compound & space group & system & method & remark & result & experiment \\
\hline
gallium yttrium nitride (Ga2Y3N5) & C2/m, #12 & - & SevenNet-l3i5 (machine-learned potential) & - & formation energy per atom -1.0 eV/atom & - \\
Al2FeIr2MnNb2 & P-4m2, #115 & - & r2SCAN & - & formation energy per atom -0.5 eV/atom & - \\
C3Ge3Si4Sn2 & Pmm2, #25 & (010) biaxial strain, ε = -1% & BEEF-vdW & - & density of electronic states g(E) within roughly 0.4 eV on either side of the Fermi level 0.058 states/eV per atom & - \\
CS14 & R-3m & at 1 GPa & r2SCAN+D3(BJ) & - & cell volume per atom 24 Å³ per atom & CS14 (R-3m) at ambient pressure: volume 25.30 Å³/atom (diffraction) \\
francium rubidium tantalum telluride (FrRb2TaTe4) & I-42m, #121 & - & r2SCAN & - & formation energy per atom -1.0 eV/atom & - \\
CH3Cl3Sn & Pnma, #62 & - & r2SCAN+D3(BJ) & doubtful & hole effective mass (harmonic mean over directions) 1.425 m_e & - \\
V-W-Fe compound V6WFe & Amm2, #38 & (001) biaxial strain, ε = +1% & HSE06 & - & theoretical energy band gap 0.0 eV & - \\
AgCs4Li3Te8Ti2 & C2, #5 & - & r2SCAN & - & cell volume per atom 37 Å³ per atom & - \\
ordered In0.5Al0.5P0.25As0.75 & Cmm2, #35 & +3% biaxial strain in (001), no Poisson relaxation & LDA & - & theoretical energy band gap 0.4 eV & - \\
Ge5Si2 & R3m, #160 & - & HSE06 & - & theoretical energy band gap 1.0 eV & - \\
Rh-Mn-In compound Rh2MnIn & P4/mmm, #123 & ++− spin pattern & AM05 & - & magnetic moment 0.4 μB per atom & - \\
yttrium copper nickel germanide (YCuNiGe2) & I-4m2, #119 & - & HSE06 & - & theoretical energy band gap 0.0 eV & - \\
Sr-Au-Al compound SrAu3Al2 & P6/mmm, #191 & - & PBEsol & - & lowest optical phonon frequency at Γ (imaginary shown as negative) 35.98 cm-1 & - \\
Ge2Nb3SiV3 & P-62m, #189 & ferromagnetic configuration & AM05 & - & magnetic moment 0.3 μB per atom & - \\
cobalt tantalum silicide (Co2TaSi2) & I4/mmm, #139 & (100) biaxial strain, ε = -2.4% & PBEsol+DMFT & - & maximum dynamically screened moment of a d shell in the paramagnetic state 0.111 μ_B; largest instantaneous d-shell moment m_inst 1.325 μ_B; mass enhancement m*/m 1.217 & - \\
cesium lithium aluminum hydride (Cs2LiAlH6) & Fm-3m, #225 & - & SevenNet-l3i5 (machine-learned potential) & without LO-TO splitting & highest Γ-point phonon frequency 1300 cm-1 & - \\
In6TaVO8 & Pmm2 & -0.8% biaxial strain in the (001) plane & r2SCAN & - & energy relative to the unstrained structure 0.567 meV/atom; average in-plane stress (tensile positive) -0.527 GPa & - \\
V3N & P6322 & - & PBEsol & - & density of electronic states g(E) within roughly 0.2 eV on either side of the Fermi level 1.140 states/eV per atom & - \\
C16H22N2O4S & P1, #1 & 4 GPa & r2SCAN+D3(BJ) & - & hole effective mass (harmonic mean over directions) 0.773 m_e & - \\
cesium gold germanide (Cs3AuGe4) & Pmmn, #59 & under uniaxial strain of -1% in the [010] direction & HSE06@PBE & - & theoretical smallest valence-to-conduction band gap at the same k-point 1.423 eV & - \\
Ta-Cr-Co compound Ta2CrCo & P4/mmm, #123 & - & optB86b-vdW & - & theoretical energy band gap 0.0 eV & - \\
InGa5PSb5 & P3m1 & - & PET-OMat-S (machine-learned potential) & - & bulk modulus B_0 44 GPa & - \\
Ag3P11 & Cm & at 1.5 GPa & r2SCAN & - & hole effective mass (harmonic mean over directions) 0.341 m_e & - \\
Mg-Ni-Cd compound Mg2NiCd & Fm-3m, #225 & lattice fixed to that of Mg2NiCu & r2SCAN & - & magnetic moment 0.0 μB per atom & - \\
RuO4 & C2/c & at 2 GPa & HSE06+D3 & - & longest Ru bond length in the first coordination shell 1.669 Å; relative volume variation -12.42 % & - \\
chromium tantalum zirconium boride (CrTa4ZrB6) & P2/m, #10 & - & r2SCAN+rVV10 & - & density of electronic states g(E) within roughly 0.4 eV on either side of the Fermi level 0.263 states/eV per atom & - \\
HfGe3O8 & Cc & - & PBEsol & - & cell volume per atom 10 Å³ per atom & - \\
ZnCu2Al2Se6 & P1 & - & LDA & - & density of electronic states g(E) within roughly 0.4 eV on either side of the Fermi level 0.466 states/eV per atom & - \\
Cr3Rh4 & I4/mmm & +3% biaxial strain in the (001) plane & r2SCAN & doubtful & energy relative to the unstrained structure 27.73 meV/atom & - \\
ordered Ge0.75Si0.25 & P21/m, #11 & - & LDA & - & cell volume per atom 21 Å³ per atom & - \\
C2Mo3N2Ti5 & C2, #5 & [100]–[010] shear strain: +6.75% & r2SCAN & - & average nearest-neighbour interatomic distance 2.063 Å; smallest first-neighbour distance of nitrogen 2.029 Å; longest N bond length in the first coordination shell 2.186 Å & - \\
calcium gold phosphide (Ca2AuP) & Cmcm, #63 & - & SCAN & doubtful: it includes the strain energy of another functional's geometry & formation energy per atom -1.0 eV/atom & - \\